First-principles data

Q: What does PET-MAD-S 1.6 (machine-learned potential) give for Ge2HfSi (P3m1) (remark: without LO-TO splitting)?
A: The highest optical phonon frequency at Γ is 380 cm-1.

Q: What does LAK give for Sc2AlGa2N5 (scandium aluminum gallium nitride) (R3m)?
A: The effective mass of electrons is 0.55 m_0.

Task: estimate the GGA-PBEsol result for an isolated sheet of germanium selenide (GeSe) (lattice fixed to that of GeS).
Answer: electron affinity 3.6 eV

Task: estimate the GGA-PBEsol result for KLaTi2O6 (P4/mmm).
Answer: ΔHf -3.1 eV atom⁻¹

Q: What does GGA-PBEsol give for hcp Ni (P63/mmc) (at 4.5 GPa)?
A: The near-Fermi-level density of states (DOS, window half-width ≈ 0.2 eV) is 1.951 states/eV per atom, the Fermi velocity averaged over the Fermi surface is 2.010 10⁵ m/s, the spin polarization P close to the Fermi level is -82.76 % and the largest on-site spin moment is 0.649 μ_B.
In the lab, Ni (fcc, Fm-3m) at ambient pressure shows an ordered moment of 0.6 μB (for Ni, 0 K, neutron diffraction).

Q: What does SCAN give for SiGe (P-6m2) (at 2 GPa)?
A: The calculated minimum direct band gap is 0.572 eV.

Task: estimate the PET-OMAD-S (machine-learned potential) result for CdMgSTe (P3m1) (+3% (0001) biaxial strain, out-of-plane dimension fixed).
Answer: lowest q = 0 optical phonon frequency ν_opt (minus sign if imaginary) 42.27 cm-1

Task: estimate the GW (G0W0 from PBE) result for bismuth telluride (Bi2Te3) (R-3m).
Answer: calculated minimum direct band gap 0.480 eV
In the lab, Bi2Te3 (R-3m) shows a smallest direct gap of 0.18 eV.

Task: estimate the PET-OMat-S (machine-learned potential) result for Li2FeTe2 (lithium iron telluride) (P-4m2) (remark: not the ground state).
Answer: arithmetic mean of the Voigt and Reuss shear moduli 11.60 GPa, VRH-averaged elastic modulus E 30.08 GPa, elastic constant C11 51.45 GPa, elastic constant C12 10.45 GPa, elastic constant C13 15.98 GPa and elastic constant C33 35.55 GPa

Q: What does GGA-PBE give for sinoite (disilicon dinitride oxide) (uniaxial strain ∥ [010]: -1.2%)?
A: The average volume per atom is 12 Å³/atom.
When unstrained Si2N2O (Cmc21) is measured, the volume is 11.76 Å³/atom (diffraction).

Q: What does PBEsol+D3(BJ) give for ordered Al0.5Ga0.5As (Cm) (remark: doubtful: it includes the strain energy of another functional's geometry)?
A: The relative energy vs. the Cm ordering with 44% heteroatomic pairs is 0.155 meV per atom.

Task: estimate the PET-OMAD-S (machine-learned potential) result for W4Mo3 intermetallic (Fmm2) (-0.5% equibiaxial strain in (001)).
Answer: average volume per atom 15 Å³/atom

Q: What does SevenNet-l3i5 (machine-learned potential) give for LaNdO3 (P3m1)?
A: The arithmetic mean of the Voigt and Reuss shear moduli is 34.13 GPa, the VRH-averaged elastic modulus E is 93.34 GPa, the elastic constant C11 is 200.3 GPa, the elastic constant C12 is 120.8 GPa, the elastic constant C13 is 79.61 GPa and the elastic constant C33 is 136.6 GPa.

Task: estimate the SevenNet-l3i5 (machine-learned potential) result for MgIn2GeO6 (R3).
Answer: bulk elastic modulus 143 GPa

Q: What does r2SCAN meta-GGA give for LaIrGe3 (lanthanum iridium germanide) (I4mm) (+1% equibiaxial strain in (001))?
A: The lattice strain perpendicular to the (001) planes is -0.823 %.

Task: estimate the r2SCAN meta-GGA result for MnP-type nickel monosilicide (Pnma).
Answer: average volume per atom 12 Å³/atom
Measurements on it find a volume of 12.15 Å³/atom (diffraction).